Computed values

Compound, Space group, Case, Functional, Remark, Top optical phonon [cm-1], lab value
wurtzite CdSe, #186, +0.8% biaxial strain in the (0001) plane, bond-order (force field), without LO-TO splitting, 225, -
CaTiO3, P4mm, -, PBEsol, doubtful; without LO-TO splitting, 652, -
CuAu-ordered GaAlN2, P-4m2, "+3% biaxial strain in the (110) plane, other dimensions held", PBEsol, without LO-TO splitting, 641, -
TiN, Fm-3m, on the lattice of HfN, PBEsol, without LO-TO splitting, 312, -
cadmium zinc selenide CdZnSe₂, #160, +1% biaxial strain in the (0001) plane, PET-OMAD-S+D3(BJ) (machine-learned potential), without LO-TO splitting, 220, -
Ti₅SiC₆, #157, -, MACE-MPA-0 (machine-learned potential), without LO-TO splitting, 614, -
tungsten titanium oxide WTiO₄, #65, -, PBE, without LO-TO splitting, 662, -
nitratine (NaNO₃), #167, at 8 GPa, PET-OMat-S (machine-learned potential), without LO-TO splitting, 1428, "NaNO3 (R-3c): highest zone-centre phonon 1384 cm⁻¹ (powder, film, micro-Raman)"